Calculated properties

Calculations on VTaO2Se2 in Cmmm with MACE-MPA-0 (machine-learned potential) yield a Hill-averaged shear modulus GH of 44.99 GPa, an isotropic Young's modulus in the Voigt–Reuss–Hill (VRH) scheme of 112.8 GPa and a highest Gamma-point phonon wavenumber of the calculated cell of 576.9 cm^-1.
With SevenNet-0 (machine-learned potential), we obtain for GeScSbSe2Te2 in I-4m2 (+2.4% uniaxial deformation along [001]) an atomic volume of 29.2 Å^3/atom.
Calculations on ZnSnO3 in R3c with HSE yield a theoretical energy band gap of 2.73 eV. Measurements on ZnSnO3 (R3c) find a band gap of 3.4 eV.
Calculations on CuMnTe2 in R-3m with SevenNet-0 (machine-learned potential) yield a Hill-averaged shear modulus GH of 24.56 GPa, an isotropic Young's modulus in the Voigt–Reuss–Hill (VRH) scheme of 65.14 GPa, a C11 of 93.53 GPa, a C12 of 43.74 GPa, a C13 of 50.00 GPa and a C33 of 87.33 GPa.
Calculations on face-centered cubic Ni with r²SCAN yield an average DOS within approximately ±0.2 eV of the Fermi level of 1.209 states/eV per atom, a mean magnitude of the group velocity on the Fermi surface of 3.620 10⁵ m/s, a spin polarization P close to the Fermi level of -76.68 % and a largest atomic spin magnetic moment of 0.818 μ_B. Experiment gives Ni (Fm-3m) an ordered moment of 0.62 μB (for Ni, neutron scattering).
Calculations on BaHfAu4Al4 in P4mm with PET-OMat-S (machine-learned potential) yield an atomic volume of 20.6 Å^3/atom.
Calculations on a two-dimensional crystal of CdCl2 with PBE+D3(BJ) yield an average in-plane Young's modulus of the sheet of 26.49 N/m.
Calculations on Mg2Zn2S3Se in P3m1 with MACE-MPA-0 (machine-learned potential) yield a bulk modulus B0 of 59 GPa.
Calculations on a two-dimensional crystal of BiSbSe3 (both in-plane lattice constants changed by +4.8%) with GGA-PBEsol yield an average distance from each atom to its closest neighbor of 2.866 angstrom, a thickness t measured between outermost atomic centres of 6.585 angstrom, a shortest Bi–X distance (X in the first shell) of 2.892 angstrom and a largest Bi–ligand distance in the first coordination shell of 3.066 angstrom.
With GGA-PBE, we obtain for BC2N in Pmm2 (+4.5% uniaxial strain along [010], other dimensions held) a frequency of the lowest Γ-point optical mode (negative values denote imaginary frequencies) of 503.5 cm^-1 and a relative permittivity εr (electronic contribution, averaged over directions) of 6.140.
Calculations on Ba4Sc2Co2O9 in Fmmm with PBE+U yield a largest atomic spin magnetic moment of 2.490 μ_B.
Calculations on Pt2GaSb in Pmn21 (under biaxial strain of +1.2% in the (001) plane) with GGA-PBEsol yield a largest Sb–ligand distance in the first coordination shell of 2.839 angstrom and a lattice strain perpendicular to the (001) planes of -1.514 %.
Calculations on Mn2TeSe in P3m1 with MACE-MPA-0 (machine-learned potential) yield an atomic volume of 29.7 Å^3/atom.
With GGA-PBEsol, we obtain for CoAlO3 in R-3 a frequency of the lowest Γ-point optical mode (negative values denote imaginary frequencies) of 307.5 cm^-1.
With GW (G0W0@PBE), we obtain for TiSiO4 in Cmmm (lattice fixed to that of GeSiO4) a theoretical lowest direct band-gap energy E_dir of 2.892 eV.
With GGA-PBEsol, we obtain for Cu6SnGe in Pmm2 an average DOS within approximately ±0.2 eV of the Fermi level of 0.274 states/eV per atom.
Calculations on Si3Ge5 in P-43m with SCAN yield a theoretical energy band gap of 0.56 eV.
With HSE06@PBE, we obtain for CdZn2O3 in I-4m2 a theoretical energy band gap of 1.65 eV.
Calculations on HgZnGaSb2 in P2/m with GGA-PBE yield an average DOS within approximately ±0.2 eV of the Fermi level of 0.418 states/eV per atom.
With GGA-PBE, we obtain for GaAl in R-3m (+3% (10-10) biaxial strain, out-of-plane dimension fixed) an average distance from each atom to its closest neighbor of 2.926 angstrom, a shortest Ga–X distance (X in the first shell) of 2.926 angstrom and a largest Ga–ligand distance in the first coordination shell of 3.063 angstrom.
With GGA-PBEsol, we obtain for a sheet of FeSe (-2% biaxial strain in its plane) (remark: doubtful) a frequency of the lowest Γ-point optical mode (negative values denote imaginary frequencies) of 147.9 cm^-1.
With GGA-PBEsol, we obtain for CaF2 in Fm-3m (+0.5% biaxial strain in the (001) plane) (remark: doubtful) a directional harmonic mean hole mass ⟨1/mh*⟩⁻¹ of 1.954 m_e.
Calculations on PbMgSSe in P3m1 with LDA yield a formation enthalpy of -0.82 eV/atom.
Calculations on HfTaTi2Si4 in Pmmm with MS2 (remark: doubtful: it includes the strain energy of another functional's geometry) yield a formation enthalpy of -0.35 eV/atom.